Calculated properties

| crystal | symmetry | case | experimental value | method | remark | phonon-limited resistivity at 300 K [μΩ cm] |
|---|---|---|---|---|---|---|
| TaTiMo3 | I4mm | - | - | DFT-r2SCAN | - | 11.4 |
| cubic MgZnGe | F-43m | - | - | DFT-r2SCAN | doubtful: two programs disagree under PBEsol | 20.3 |
| orthorhombic HfVW2 | Cmmm | keeping the NbVW2 lattice | - | DFT-r2SCAN | - | 17.1 |
| monoclinic Mo2SiGe3 | Cm | - | - | DFT-PBEsol | - | 26.1 |
| tetragonal Zr2InMg | P4/mmm | - | - | DFT-r2SCAN | - | 33.1 |
| rhombohedral NbAl4 | R-3m | - | - | DFT-PBEsol | - | 15.5 |
| orthorhombic Hf2TaAlC4 | Pmmm | - | - | DFT-PBEsol | - | 33.9 |
| tetragonal SrNiSn3 | I4mm | - | - | DFT-r2SCAN | - | 21.2 |
| orthorhombic Ir2RhAg | Pmm2 | - | - | DFT-r2SCAN | - | 15.3 |
| tetragonal LaCo2B2 | I4/mmm | under biaxial strain of -3% in the (001) plane, other dimensions fixed | unstrained LaCo2B2 (I4/mmm): resistivity = 70 μΩ cm (polycrystal, 300 K, DC four-probe) | DFT-r2SCAN | - | 18.6 |
| tetragonal Ag2CuSiS4 | I-4 | - | - | DFT-PBEsol | - | 133.9 |
| hexagonal BaPdSb | P-6m2 | - | - | DFT-PBEsol | doubtful: two programs disagree under PBEsol | 34.9 |